Q: What does OFR2 give for cubic Laves phase ScCo2?
A: The volume is 13.1 Å³ per atom.
As measured, ScCo2 (Fd-3m) has a volume of 13.63 Å³/atom (diffraction).